Simulation summary

We ran AM05 on a neutral Bi-on-Mg antisite (site 3 of 5) in Mg14InBi (P4/mmm) (32-atom cell) and found that its electronic DOS in a window of about ±0.4 eV centered on the Fermi energy is 0.424 states/eV per atom.

We ran HISS on Li2PtO3 (lithium platinate) (C2/m) (remark: doubtful) and found that its harmonic mean of the directional hole effective masses is 1.780 m_e.

We ran DFT-PBEsol on TiNiSi-type SnPdLa and found that its ΔE_f is -0.94 eV per atom.

We ran hybrid DFT (HSE06) on the (10-11) surface of Mo2Al (P-3m1) (4.4 Å film) and found that its computed band gap is 0.00 eV.

We ran LAK on Ta2C (Pnma) and found that its electronic DOS in a window of about ±0.4 eV centered on the Fermi energy is 0.208 states/eV per atom.

We ran DFT (r2SCAN) on Lu substituting for Pt (next to 6 Te) in mitrofanovite Pt3Te4 (R-3m) (1 in 21) (remark: doubtful) and found that its energy of substitution is -1.09 eV.

We ran hybrid DFT (HSE06) on LaYMg6 (P4/mmm) and found that its cell volume per atom is 25.5 Å^3/atom.

When the (11-20) surface of IrCo2Ni (P-6m2) (3.9 Å film) is calculated with DFT (LDA) (remark: doubtful: it includes the strain energy of another functional's geometry), the surface energy σ is 3.40 J/m2.

When a neutral missing selenium atom (site 1 of 2) in ordered PbS0.4Se0.6 (Immm) (pure-element reservoirs, 30-atom supercell) is calculated with mBEEF (remark: doubtful: it includes the strain energy of another functional's geometry), the formation energy is 2.30 eV.

We ran ωB97X on Ti substituting for Bi in CsLi2BiBr6 (R-3) (1 in 4) and found that its computed energy gap between occupied and unoccupied states is 8.300 eV, its total spin moment per cell is 1 Bohr magnetons and its largest single-site spin moment (m_max) is 0.905 Bohr magnetons.

When Co3UScGe (P63mc) is calculated with SevenNet-0 (machine-learned potential), the v_t (polycrystal) is 1.482 km s⁻¹ and the Debye temperature Θ_D from the average sound velocity is 205.1 K.

We ran hybrid DFT (HSE06) on tin substituting for magnesium in La4Mg3 (Cmmm) (on 1 of 12 sublattice sites) and found that its electronic DOS in a window of about ±0.4 eV centered on the Fermi energy is 1.092 states/eV per atom.

When SbVO4 (P21/c) is calculated with HISS (remark: not the ground state), the largest single-site spin moment (m_max) is 1.655 Bohr magnetons.

When MgHf2O5 (Cmc21) is calculated with DFT-PBEsol, the computed largest gap near E_F is 4.706 eV and the computed energy gap between occupied and unoccupied states is 4.706 eV.

We ran hybrid DFT (HSE06) on a neutral Ga-on-Al antisite (next to 1 N) in Ga3Al3NAs5 (Pm) (24-atom cell) and found that its electronic DOS in a window of about ±0.4 eV centered on the Fermi energy is 0.008 states/eV per atom.

When a (1 0 0) slab of InPtMg (I4mm) (15.6 Å thick film) is calculated with DFT (r2SCAN), the mean nearest-neighbour (NN) spacing is 2.739 Å, the slab thickness between the outermost nuclei is 14.11 Å and the minimum atomic pair distance r_min is 2.657 Å.

We ran DFT (r2SCAN) on the (010) surface of Nb3WMo2 (Cm) (9.6 Å film) and found that its electronic DOS in a window of about ±0.2 eV centered on the Fermi energy is 1.002 states/eV per atom.

When the (110) surface of MgSc2Hf (P4/mmm) (4.5 Å film) is calculated with DFT (r2SCAN), the electronic DOS in a window of about ±0.2 eV centered on the Fermi energy is 1.165 states/eV per atom.

We ran DFT (LDA) on thallium substituting for indium in In2Ti5N3 (R-3m) (on 1 of 8 sublattice sites) (remark: doubtful: it includes the strain energy of another functional's geometry) and found that its energy of substitution is 0.43 eV.

We ran DFT (LDA) on a (1 1 0) slab of GaZnIr2 (P4/mmm) (12.7 Å thick film) and found that its WF is 5.39 eV.

We ran hybrid DFT (HSE06) on a neutral missing titanium atom in a sheet of Ti2CF2 (supercell of 45 atoms) and found that its electronic DOS in a window of about ±0.4 eV centered on the Fermi energy is 0.218 states/eV per atom.

We ran hybrid DFT (HSE06) on In3Sc2YN6 (P4/mmm) and found that its computed largest gap near E_F is 1.385 eV and its computed energy gap between occupied and unoccupied states is 1.385 eV.

We ran DFT (r2SCAN) on Cr2SbTe6 (P-31m) (remark: not the ground state) and found that its v_t (polycrystal) is 1.375 km s⁻¹ and its Debye temperature Θ_D from the average sound velocity is 150.2 K.

We ran TPSS on a (1 0 0) slab of Pb5SSe3Te (I4mm) (8.7 Å thick film) and found that its VBM depth below vacuum is 4.53 eV.

When Zn3Hg2S3Te2 (Cm) is calculated with DFT-PBEsol, the cell volume per atom is 24.8 Å^3/atom.

When sulfur substituting for carbon (next to 3 Nb, 1 Ta and 2 Ti) in TaNb4TiC6 (P1) (on 1 of 18 sublattice sites) is calculated with DFT-PBEsol, the electronic DOS in a window of about ±0.4 eV centered on the Fermi energy is 0.338 states/eV per atom.

When Al2Cr3WC2 (P3m1) is calculated with DFT-PBEsol, the lattice parameter along the a axis is 2.865 Å, the lattice parameter c is 12.85 Å, the ρ_calc is 7.598 g/cm3, the mean nearest-neighbour (NN) spacing is 2.142 Å and the minimum atomic pair distance r_min is 1.942 Å.

We ran PET-MAD-S 1.6 (machine-learned potential) on La5Mg6Sr (Immm) and found that its cell volume per atom is 32.2 Å^3/atom.

When Mg2Zr2Ti (I4/mmm) is calculated with DFT (r2SCAN), the electronic DOS in a window of about ±0.4 eV centered on the Fermi energy is 0.688 states/eV per atom.

We ran DFT (r2SCAN) on SrO2 (strontium dioxide) (C2/c) and found that its cell volume per atom is 15.0 Å^3/atom. As measured, SrO2 (I4/mmm) has a volume of 13.76 Å³/atom (diffraction).

We ran DFT (LDA) on ZnNa2PH (P21/m) (remark: doubtful: it includes the strain energy of another functional's geometry) and found that its ΔE_f is -0.37 eV per atom.

When a neutral missing tantalum atom in Al3Ru6Ta2Ti (P-3m1) (supercell of 36 atoms) is calculated with r2SCAN+SOC, the electronic DOS in a window of about ±0.4 eV centered on the Fermi energy is 0.616 states/eV per atom.